First-principles data

Task: estimate the r²SCAN+U result for Li2FeV(PO4)2(OH)2 [P-1, triclinic].
Answer: theoretical E_g 1.5 eV

Q: What does HSE06 give for Ba3SiO [C2/m]?
A: The theoretical E_g is 0.0 eV.
Measurements on Ba3SiO (orthorhombic inverse perovskite, Pnma) find a band gap of 0.62 eV (ceramic, 300 K, diffuse reflectance).

Q: What does HSE06 give for BiMgF5 [Immm, orthorhombic]?
A: The theoretical E_g is 4.8 eV.

Q: What does r2SCAN give for K2Y4Cu4Se9 [C2/m, monoclinic]?
A: The theoretical E_g is 0.9 eV.

Task: estimate the HSE06 result for Na2HfWO6 [R-3, rhombohedral].
Answer: theoretical E_g 3.9 eV

Q: What does HSE06 give for LiPuHfS4 [Imma]?
A: The theoretical E_g is 1.4 eV.

Task: estimate the r2SCAN result for Sr3MgZn3 [Cmcm, orthorhombic].
Answer: theoretical E_g 0.0 eV

Q: What does HSE06 give for C22H24N2O8 [P-1, triclinic]?
A: The theoretical E_g is 2.7 eV.

Task: estimate the r²SCAN+U result for Fr2TlCrF6 [Fm-3m, cubic].
Answer: theoretical E_g 3.9 eV

Task: estimate the HSE06 result for MgSnGeO5 [C2/c, monoclinic].
Answer: theoretical E_g 4.0 eV

Q: What does HSE06 give for ordered K0.625Na0.375Br [R-3m, rhombohedral]?
A: The theoretical E_g is 5.5 eV.

Task: estimate the HSE06 result for CuNiPdSe4 [Imma, orthorhombic].
Answer: theoretical E_g 0.0 eV